DFT results

CoZrB4 (Cmmm) was studied in r²SCAN, where its maximum local magnetic moment equals 0.47 Bohr magnetons, its magnetization equals 0.00 T, its Fermi-level spin polarization magnitude equals 0.0 % and its magnetic energy difference ΔE = E_other − E_FM (lowest-energy other order) equals -1 meV per magnetic atom.
cubic silver oxide was studied in r²SCAN, where its density equals 7.15 g/cm³ and its atomization energy per atom equals 3.01 eV per atom. Measurements on Ag2O (Pn-3m) find a density of 7.22 g/cm³ (cubic, 298 K) and a cohesive energy of 2.92 eV per atom (heats of formation).
Within r²SCAN, BaGeO2 (Cc) is found to have a volume per atom of 19 A^3/atom.
ZnAuCa (Pnma) was studied in r²SCAN, where its shear elastic modulus equals 17 GPa and its Young's modulus of elasticity equals 46 GPa.
Within r²SCAN, NaLi2AlF6 (I41/acd) is found to have an ion-clamped dielectric constant (r²SCAN) of 1.85.
Within GGA-PBEsol, LuTbCF2 (P3m1) is found to have a volume per atom of 14 A^3/atom.
Within HSE, VCaNaO4 (Cmcm) is found to have a calculated minimum direct band gap of 5.34 eV.
Within GGA-PBE, cadmium telluride (P-3m1) is found to have an enthalpy of formation of -0.4 eV per atom. When CdTe (F-43m) is measured, the formation enthalpy is -92 kJ/mol (298 K).
Sc4Pu (Amm2) was studied in GGA-PBE, where its enthalpy of formation equals 0.0 eV per atom.
cuprous oxide (Pn-3m) (compare: mixture) was studied in DFT-LDA, where its volume V calculated within the local density approximation (LDA) equals 12.06 A^3/atom and its formation energy in the local density approximation equals -0.504 eV per atom. Measurements on Cu2O (Pn-3m) find a volume of 12.97 Å³/atom (diffraction) and a formation enthalpy of -168.6 kJ/mol (cubic).
Within GGA-PBE, Na3TaS4 (R3c) is found to have a shear elastic modulus of 7.6 GPa and a Young's modulus of elasticity of 19 GPa.
Within r2SCAN+rVV10, MnAgCl3 (R3c) is found to have a maximum altermagnetic splitting ΔE_max of 0.11 eV and an energy by which the lowest altermagnetic ordering is favored over its best non-AM competitor of 15.2 meV per magnetic atom.
Within r2SCAN+rVV10, HgAsO3 (P-31m) is found to have a density of 6.91 g/cm³, an energy relative to the most stable decomposition products of -8 meV atom⁻¹ and an atomization energy per atom of 3.56 eV per atom.
Within r²SCAN, CuClF (P21) is found to have a volume per atom of 17 A^3/atom.
Within r²SCAN, Li2CuN (Pna21) is found to have a volume per atom of 10 A^3/atom.
OsAgO3 (R-3c) was studied in r2SCAN linear response, where its energy width of the spin-wave dispersion from a linear-response (LR) calculation equals 193 meV, its Weiss constant θ from linear-response J_ij equals -531 K and its magnon velocity from linear response equals 69.7 km s⁻¹.
RuFeSr2O6 (C2/m) was studied in r2SCAN+U, where its calculated bandgap equals 1.1 eV.
Within r2SCAN+U+rVV10, TiMnRb2Cl6 (C2/m) (remark: the magnetic order is undecided) is found to have a net magnetization of 0.0 μB/atom.
ZnIO4H (Cc) was studied in r2SCAN+D4, where its density equals 4.37 g/cm³ and its energy relative to the most stable decomposition products equals 51 meV atom⁻¹.
Within r²SCAN, BaCrMn3As3 (Cmme) is found to have a volume per atom of 21 A^3/atom.
Within r2SCAN+rVV10, HgAu3 (R-3m) is found to have a density of 18.06 g/cm³, an energy relative to the most stable decomposition products of 62 meV atom⁻¹, an atomization energy per atom of 2.99 eV per atom and a DOS at E_F of 0.26 per eV per atom.
PtThGe (P63mc) was studied in r²SCAN, where its density equals 12.66 g/cm³, its atomization energy per atom equals 6.37 eV per atom and its DOS at E_F equals 0.218 per eV per atom.
Within r²SCAN, Co2Sc (P63/mmc) is found to have a net magnetization of 0.8 μB/atom.
HgBaO2 (P63/mmc) was studied in r²SCAN, where its enthalpy of formation equals -1.8 eV per atom.
Within GGA-PBE, GaZr5Sb2 (I4/mcm) is found to have an enthalpy of formation of -0.7 eV per atom.
Within Boltzmann equation in PET-MAD, on a structure that the potential relaxed and DFT didn't, KRh2SbO6 (R-3) (temperature: 300) is found to have an average lattice thermal conductivity at room temperature from the Boltzmann transport equation with a machine-learned potential of 10.25 W/m·K, a MLIP-BTE lattice thermal conductivity κ_L in the best-conducting direction at room temperature of 14.90 W/m·K, a κ_L along the lowest-κ direction at room temperature (MLIP, BTE) of 0.96 W/m·K, a lattice thermal conductivity anisotropy ratio κ_max/κ_min at room temperature (BTE, machine-learned potential) of 15.54, an average lattice thermal conductivity without isotope scattering at room temperature from the Boltzmann transport equation with a machine-learned interatomic potential of 10.33 W/m·K and an average phonon linewidth as a percentage of frequency at room temperature from a BTE calculation with a machine learning potential (MLP) of 1.1 %.
Within PBE with spin-orbit coupling, by independent particles and with the shift to HSE06's gap, at 805 nm, BiKCs2Br6 (I4/m) (gap: HSE06, wavelength: 805, thickness: 500) is found to have a refractive index at 805 nm including spin-orbit coupling (for photon energies below the direct gap) of 1.97 and a birefringence Δn at 805 nm for a photon energy below the direct gap with spin-orbit coupling included of 0.009.
Cr2SeSI2 (Imm2) was studied in r2SCAN+rVV10, where its exchange splitting of the conduction band minimum equals 0.72 eV.
Within r²SCAN, Mn2TiSn (Fm-3m) is found to have a density of 7.07 g/cm³, an energy relative to the most stable decomposition products of -36 meV atom⁻¹, an atomization energy per atom of 3.83 eV per atom and a DOS at E_F of 0.64 per eV per atom.
RuFeCeB6 (Imm2) was studied in r²SCAN, where its density equals 7.07 g/cm³, its energy relative to the most stable decomposition products equals 49 meV atom⁻¹, its atomization energy per atom equals 6.26 eV per atom and its DOS at E_F equals 0.30 per eV per atom.
RhNiFe6 (P4/mmm) was studied in r²SCAN, where its calculated bandgap equals 0.0 eV.
Within r²SCAN, Th3Rh2CdPb3 (P63mc) is found to have an enthalpy of formation of -0.6 eV per atom.